LDA run on ordered InSe0.5S0.5 (R3m) finished: calculated direct gap E_g,dir = 0.381 eV
PBE run on YInGa4Al2N8 (Pm), -1.2% strain applied along the [100] axis finished: CBM effective mass = 0.20 mₑ
MACE-MPA-0 (machine-learned potential) run on Li8HfO6 (R-3) finished: volume per atom = 9.1 Å^3/atom
HSEsol run on GdScO3 (P3m1) finished: highest spin moment of any atom = 6.845 μ_B
MACE-MPA-0 (machine-learned potential) run on SnBiSbTe4, freestanding sheet, isotropic in-plane strain of +1% finished: energy relative to the unstrained structure = 1.148 meV atom⁻¹, average in-plane stress σ_2D (+ tensile, − compressive) = 0.747 N/m
HSE06@PBE run on ordered W0.5Mo0.5S2, freestanding sheet, uniaxial ΔL/L_0 = -1% along the in-plane direction orthogonal to a shortest lattice vector finished: IP = 6.01 eV
LAK run on TaNbCN (P4/mmm), biaxial ε_∥ = +2.4%, (001) plane finished: electronic DOS in a window of about ±0.2 eV centered on the Fermi energy = 0.424 states/eV per atom, mean carrier speed at the Fermi energy = 8.474 10⁵ m/s, energy relative to the unstrained structure = 26.46 meV atom⁻¹, mean in-plane stress σ_∥ (positive = tensile) = 15.54 GPa
PBEsol run on calcite-type VBO3 (R-3c) finished: volume per atom = 8.8 Å^3/atom [expt.: volume = 8.64 Å³/atom (diffraction)]
PBEsol run on Ba2In2MnO6 (I4/mmm) finished: volume per atom = 15.2 Å^3/atom
PBE run on Ge2Sn5C5 (Cm) finished: calculated bandgap = 0.00 eV
r2SCAN run on AgCrMo2O8 (C2/c) finished: net magnetic moment μ = 0.00 μ_B/atom
r2SCAN run on ordered GaP0.25As0.75 (P-43m), lattice parameters set to In4PAs3 values finished: lowest optical-branch frequency at the BZ center (negative for an imaginary mode) = 94.55 cm⁻¹